Within HISS+SOC, rhombohedral IrPt (No. 166) is found to have a density of states within about 0.2 eV of the Fermi level of 0.933 states/eV per atom and a mean Fermi velocity of 5.496 10⁵ m/s.
Within rev-vdW-DF2+U, spinel MgV2O4 (Fd-3m) (+0.8% uniaxial strain along [001]) (remark: not the ground state) is found to have a density of states within about 0.4 eV of the Fermi level of 0.464 states/eV per atom, a spin polarisation near the Fermi level of 100 % and a largest spin moment on one atom of 1.894 μB. As measured, MgV2O4 (Fd-3m) has an ordered moment of 0.47 μB (for V, the component along c, at a low temperature, by neutron diffraction, on a single crystal).
Within r2SCAN, hexagonal MgB$_2$ (+3% shear deformation between [1$\bar{1}$00] and [11$\bar{2}$0]) is found to have a density of states within about 0.2 eV of the Fermi level of 0.217 states/eV per atom, a mean Fermi velocity of 8.728 10⁵ m/s, an energy relative to the unstrained cell of 5.178 meV/atom and a shear stress of 5.766 GPa.
Within HSE06+BSE, GaVO4 (I-4) is found to have a binding energy of the lowest direct exciton of 2.674 eV, an energy of the lowest bright exciton of 3.178 eV and a refractive index at 589 nm with excitons of 1.782.
monoclinic HgCN$_2$ (No. 14) (+1.5% biaxial strain parallel to (010)) was studied in r²SCAN+rVV10, where its energy relative to the unstrained cell equals 1.440 meV/atom and its mean in-plane stress, positive in tension equals 0.981 GPa.
Within PET-OMat-S (machine-learned potential), tetragonal BaSrCa$_2$Sb$_2$ (No. 107) is found to have a highest zone-centre vibration of the computed cell of 218.7 cm⁻¹ and an energy of mixing from SrCaSb and BaCaSb in the I4/mmm structure of 6.871 meV/atom.
Within HSE06, monoclinic Ba$_2$TcH$_7$ (No. 8) is found to have a calculated band gap of 2.7 eV.
orthorhombic Y$_2$NiZnSi$_2$ (No. 25) was studied in PBEsol, where its lowest optical phonon at the zone centre (negative if imaginary) equals 110.2 cm⁻¹, its electron-phonon coupling constant λ equals 0.439 and its electrons' mean free path at 300 K equals 4.827 nm.
scheelite-type BaWO$_4$ (No. 88) (at 6 GPa) was studied in WC, where its volume equals 15 Å³/atom.
Pd7In (I4/mmm) (+1% uniaxial strain along [100]) was studied in PET-MAD-S 1.6 (machine-learned potential) (remark: without LO-TO splitting), where its highest zone-center phonon frequency equals 211 cm-1.
rhombohedral Mo$_2$CGe (No. 160) was studied in r2SCAN, where its density equals 8.694 g/cm³, its mean distance to the nearest neighbour equals 2.269 Å, its lattice constant a equals 3.106 Å, its lattice constant c equals 18.96 Å and its mean distance from the Mo site to its 3 nearest neighbours equals 2.130 Å.
tetragonal YScCu (No. 107) was studied in HSE06 (remark: without LO-TO splitting), where its highest zone-center phonon frequency equals 203 cm-1.